| Compound | Space group | Case | Method | Remark | Highest Γ-point phonon frequency [1/cm] | experimental value |
|---|---|---|---|---|---|---|
| cubic C (carbon) | Fd-3m | - | PBE | without LO-TO splitting | 1291 | highest zone-centre phonon 1332 cm⁻¹ (diamond, single crystal, T2g, Raman) |
| rhombohedral SrCdF4 | R-3m | - | PBEsol | without LO-TO splitting | 333 | - |
| Sb2Te3 | R-3m | -3% biaxial strain in the (0001) plane | LDA | without LO-TO splitting | 175 | unstrained Sb2Te3 (R-3m): highest zone-centre phonon 166.4 cm⁻¹ (Raman) |
| tetragonal Pb2OS | P-4m2 | - | LDA | without LO-TO splitting | 248 | - |
| tetragonal Sr2MnVO6 | P4/mmm | - | PET-OMat-S (machine-learned potential) | without LO-TO splitting | 618 | - |
| ZrTi | Pm-3m | - | PBE | without LO-TO splitting | 194 | - |
| orthorhombic ScNbMo2Fe2 | Imm2 | - | SevenNet-l3i5 (machine-learned potential) | without LO-TO splitting | 317 | - |
| WVO4 | Cmmm | - | PET-OMat-S (machine-learned potential) | doubtful: it relaxed to a cell whose proportions differ from the given one's by over 8%; without LO-TO splitting | 826 | - |
| CuAu-ordered Ga2SbAs | P-4m2 | -0.5% biaxial strain in the (001) plane | PET-OMat-S (machine-learned potential) | without LO-TO splitting | 233 | - |
| trigonal WMo2 | P-3m1 | - | AM05 | without LO-TO splitting | 246 | - |
| rhombohedral Mg3Al2O6 | R3m | - | SevenNet-l3i5 (machine-learned potential) | without LO-TO splitting | 703 | - |
| cubic NiPd3 | Pm-3m | - | EAM (force field) | without LO-TO splitting | 228 | - |
| trigonal PtZnSb2 | P-3m1 | - | SevenNet-0 (machine-learned potential) | without LO-TO splitting | 228 | - |
| trigonal Hg3SeTe2 | P3m1 | on the lattice of Cd3SeTe2 | LDA | without LO-TO splitting | 174 | - |
| tetragonal PbCdSe2 | P4/mmm | - | PBEsol | without LO-TO splitting | 128 | - |
| monoclinic LaScTa2O8 | P2 | - | MACE-MPA-0 (machine-learned potential) | without LO-TO splitting | 784 | - |